First-principles data

crystal & symmetry & case & measured & method & V/N [Å3/atom] \\
\hline
KPtAu & Cmcm, No. 63 & - & - & r2SCAN & 21.0 \\
V$_6$ReIr & Pm$\bar{3}$, No. 200 & - & - & r2SCAN & 13.6 \\
CrReMn2H2 & C2/m & - & - & PBE & 8.7 \\
RbLiWO$_4$ & Cc, No. 9 & - & - & r2SCAN & 19.0 \\
Na3VO4 & Pmn21 & no spin & - & r2SCAN+U & 14.7 \\
K$_2$FeN$_2$ & I4/mmm, No. 139 & - & - & r2SCAN & 21.6 \\
FeAlAs2O8 & Pmmm & - & - & r2SCAN+U & 9.4 \\
Ba$_2$InRuO$_6$ & Fm$\bar{3}$m, No. 225 & - & Ba2InRuO6 (P-3m1): volume = 14.34 Å³/atom (diffraction) & r2SCAN & 13.9 \\
YMgSi & I4/mmm, No. 139 & - & - & r2SCAN & 21.8 \\
AcTiTaO$_6$ & P$\bar{3}$1c, No. 163 & - & - & HSE06 & 14.1 \\
AuCd & P222$_1$, No. 17 & - & AuCd (Pm-3m): volume = 18.30 Å³/atom (diffraction) & r2SCAN & 19.8 \\
LiMn$_2$GaO$_6$ & P31c, No. 159 & - & - & r2SCAN+U & 9.3 \\